r²SCAN run on KPdOsCl7 (P4_2/mmc) finished: calculated minimum direct energy gap = 0.44 eV
HSE06 run on Na4CaO3 (P-1) finished: calculated energy band gap = 3.61 eV
r2SCAN+rVV10 run on plumboselite (Pb3O2(SeO3)) finished: density = 8.08 g/cm^3, decomposition energy (negative if stable) = -19 meV atom⁻¹, atomization energy per atom = 4.15 eV/atom [lab value: density 8.007 g/cm³ (orthorhombic, single crystal, calculated from X-ray cell)]
r2SCAN+rVV10 run on Pt4Se3Cl2 (Pmmm) finished: atomic volume = 21.8 Å³ per atom
HSE06 run on ZrSnSe3 (R-3) finished: calculated energy band gap = 0.63 eV [lab value: ZrSnSe3 (orthorhombic needle-like phase, Pnma): band gap 1.0 eV (single crystal, 300 K, spectroscopic ellipsometry)]
the learned potential PET-MAD, at its own relaxed structure and not DFT's run on W5Re3 (P-4m2) finished: MLIP-relaxed volume = 15.58 Å³ per atom, formation energy ΔE_f predicted by a machine-learned interatomic potential (MLIP) for its own relaxed structure = 0.010 eV/atom, ML-predicted energy above hull at the ML-relaxed geometry = 17 meV atom⁻¹
r2SCAN+U run on FeScRu2O8 (P2/c) finished: highest magnetic moment on any atom = 3.89 Bohr magnetons, μ_0M_s = 0.00 T
r²SCAN run on Be2(SO4)F2 (I-42m) finished: heat of formation = -2.47 eV/atom
r2SCAN+U run on Co2B2O5 (P-1) finished: highest magnetic moment on any atom = 2.62 Bohr magnetons, μ_0M_s = 0.00 T, lowest energy among non-FM spin configurations, referenced to FM = -4 meV per magnetic atom
r2SCAN+rVV10 run on NaEuS2 (R-3m) (remark: the magnetic order is undecided) finished: highest magnetic moment on any atom = 6.30 Bohr magnetons, μ_0M_s = 0.75 T, magnitude of the spin polarisation of the Fermi-level density of states = 100 %, lowest energy among non-FM spin configurations, referenced to FM = 3 meV per magnetic atom
PBE run on Sm2Pt2In (P4/mbm) finished: density = 11.43 g/cm^3, decomposition energy (negative if stable) = 10 meV atom⁻¹, electronic density of states at the Fermi level N(E_F) = 0.64 per eV per atom
r²SCAN run on PdZnAs (P-62m) finished: atomic volume = 16.6 Å³ per atom
HSEsol run on Li4BaSrTe4 (P4/mmm) finished: calculated energy band gap = 1.89 eV
r²SCAN run on Cu2GaAlTe4 (I-4) finished: density = 5.57 g/cm^3, decomposition energy (negative if stable) = 1 meV atom⁻¹, atomization energy per atom = 3.30 eV/atom
r²SCAN run on MnZnGe2As4 (P2221) finished: atomic volume = 23.0 Å³ per atom
r2SCAN, harmonic run on AgTiF5 (Imma) finished: r2SCAN-calculated lowest optical vibrational frequency at Γ (minus sign for imaginary modes) = -76 cm⁻¹, r2SCAN frequency of the highest-lying Γ phonon before the LO-TO correction = 681 cm⁻¹, softest cell-doubling zone-boundary phonon in r2SCAN (imaginary frequencies given as negative) = -69 cm⁻¹, frequency of the most unstable phonon mode from r2SCAN (negative, or 0 if all modes are stable) = -76 cm⁻¹, maximum phonon wavenumber at the r2SCAN level = 750 cm⁻¹